Computed values

According to PBEsol, Sc5C3N (space group P63mc) (remark: without LO-TO splitting) has a highest Γ-point phonon frequency of 635 cm-1. At the SevenNet-0 (machine-learned potential) level, monoclinic AgAu2In (space group C2/m) shows an average volume per atom of 19.0 Å^3/atom. At the PBEsol+SOC level, alpha-IrV (uniaxially strained by -0.5% along [100]) (remark: doubtful: the average over energy may be far from the value at the Fermi level itself, and can even change the other way) shows a density of states N(E) averaged over approximately EF ± 0.2 eV of 0.678 states/eV per atom. At the r²SCAN level, tetragonal CaCdYZn (space group P4mm) shows a density of states N(E) averaged over approximately EF ± 0.2 eV of 0.632 states/eV per atom, an average vF of 4.799 10⁵ m/s, a Drude plasma energy ħω_p averaged over directions of 4.449 eV, an intraband plasma energy for polarisation parallel to the basal plane of 4.924 eV, a Drude ħω_p (c-axis component) of 3.299 eV and a ρ0λ averaged over transport directions of 14.20 10⁻¹⁶ Ω m². At the PBEsol level, orthorhombic PtV5 (space group Cmmm) shows a Debye temperature derived from elastic moduli of 414.2 K. According to PBEsol+SOC, orthorhombic AlInRaTe4 (space group I222) has a calculated minimum vertical band gap of 1.411 eV. According to HSE06, hexagonal PYZn (space group P-6m2) has a density of states N(E) averaged over approximately EF ± 0.2 eV of 0.094 states/eV per atom, a G_Hill of 54.43 GPa, a Young's modulus (Voigt–Reuss–Hill average) of 136.3 GPa, a C11 of 164.8 GPa, a C12 of 77.00 GPa and a C13 of 56.20 GPa. According to sX-LDA, BaSbSi (space group P-6m2) (on the lattice of BaGeSi) has a calculated band gap of 0.00 eV. According to r²SCAN, monoclinic As2PSc6Se3 (space group C2/m) (uniaxially strained by +1.2% along [100]) has a longest P bond length in the first coordination shell of 2.711 angstrom and an average transverse strain of -0.269 %. At the r²SCAN level, trigonal Mg2O4Si (space group P-3m1) shows an average volume per atom of 10.4 Å^3/atom. As measured, Mg2O4Si (Pnma) has a volume of 10.37 Å³/atom (295 K, diffraction). According to PBEsol, Ga2Al2BiSb3 (space group C2) has a transverse acoustic velocity vT in polycrystalline form of 2.287 km s⁻¹ and a Debye temperature derived from elastic moduli of 244.8 K. At the HSE06 level, orthorhombic GeO3Zn (space group Amm2) shows a calculated minimum vertical band gap of 3.293 eV.